DFT results

We ran GGA-PBEsol on HfZrS4 (Cmmm, No. 65) (under an applied pressure of 4 GPa) and found that its a is 8.441 Å, its b-axis lattice constant is 8.446 Å, its c-axis length is 3.619 Å, its density ρ is 5.122 g/cm3, its mean nearest-neighbour distance is 2.478 Å and its mean distance between the sulfur site and the 3 closest atoms is 2.495 Å.
When Gd2NiAsP (P63/mmc, No. 194) is calculated with PBE+U, the a is 4.081 Å and the c-axis length is 14.41 Å.
When MgCdZn8O10 (P3m1, No. 156) (+1% strain applied along the [1-100] axis) is calculated with GGA-PBEsol, the a is 3.287 Å, the c-axis length is 26.45 Å, the density ρ is 5.542 g/cm3, the mean nearest-neighbour distance is 1.984 Å, the smallest first-neighbour distance of oxygen is 1.951 Å and the distance from O to its farthest first-shell neighbor is 2.216 Å.
We ran GGA-PBEsol on MnFePtNi (Pmmm, No. 47) (remark: not the ground state) and found that its a is 3.620 Å, its b-axis lattice constant is 3.624 Å, its c-axis length is 3.676 Å, its density ρ is 12.55 g/cm3, its mean nearest-neighbour distance is 2.561 Å and its smallest first-neighbour distance of platinum is 2.561 Å.
We ran rev-vdW-DF2 on β-SnSe (Cmcm, No. 63) (under biaxial strain of +0.8% in the (010) plane) and found that its a is 4.298 Å, its b-axis lattice constant is 11.74 Å, its c-axis length is 4.307 Å, its density ρ is 6.043 g/cm3, its mean nearest-neighbour distance is 2.735 Å and its smallest first-neighbour distance of tin is 2.735 Å. In the lab, unstrained SnSe (orthorhombic, Pnma) shows a density of 6.18 g/cm³.
We ran GGA-PBE on SrFe5P3 (Cmcm, No. 63) and found that its a is 3.765 Å, its b-axis lattice constant is 12.06 Å and its c-axis length is 10.87 Å.
When AgIn4AuSn4 (C2, No. 5) (under biaxial strain of +2.4% in the (010) plane) is calculated with GGA-PBEsol, the a is 6.579 Å, the b-axis lattice constant is 11.46 Å, the c-axis length is 6.516 Å, the density ρ is 8.374 g/cm3, the mean nearest-neighbour distance is 2.837 Å and the smallest first-neighbour distance of silver is 2.838 Å.
When CdGeAs4P2 (P-6m2, No. 187) (under an applied pressure of 3 GPa) is calculated with GGA-PBEsol, the a is 3.558 Å, the c-axis length is 13.16 Å, the density ρ is 6.295 g/cm3, the mean nearest-neighbour distance is 2.574 Å, the smallest first-neighbour distance of germanium is 2.661 Å and the distance from Ge to its farthest first-shell neighbor is 2.661 Å.
We ran PBE+D3(BJ) on TaMoN2I2 (P-6m2, No. 187) and found that its a is 3.215 Å, its c-axis length is 11.36 Å, its density ρ is 9.120 g/cm3 and its mean nearest-neighbour distance is 2.466 Å.
We ran r²SCAN on anti-CdCl2-type Cs2O (R-3m, No. 166) (under an applied pressure of 2 GPa) and found that its a is 4.093 Å, its c-axis length is 18.77 Å, its density ρ is 5.157 g/cm3, its mean nearest-neighbour distance is 2.808 Å, its smallest first-neighbour distance of cesium is 2.808 Å and its distance from Cs to its farthest first-shell neighbor is 2.808 Å. Experimentally, Cs2O (R-3m) at ambient pressure has a = 4.256, c = 18.99 Å (X-ray powder diffraction) and a density of 4.65 g/cm³.
We ran PBE+D3(BJ) on WReS3Se (P3m1, No. 156) and found that its a is 3.216 Å, its c-axis length is 12.05 Å, its density ρ is 8.385 g/cm3 and its mean nearest-neighbour distance is 2.422 Å.
When gamma-TiFeH2 (Cmmm, No. 65) (under biaxial strain of -1.6% in the (001) plane) is calculated with GGA-PBE, the a is 6.035 Å, the b-axis lattice constant is 6.915 Å, the c-axis length is 2.813 Å, the density ρ is 5.984 g/cm3, the mean nearest-neighbour distance is 1.819 Å and the smallest first-neighbour distance of hydrogen is 1.749 Å. In the lab, unstrained TiFeH2 (phase not stated) shows a density of 5.47 g/cm³.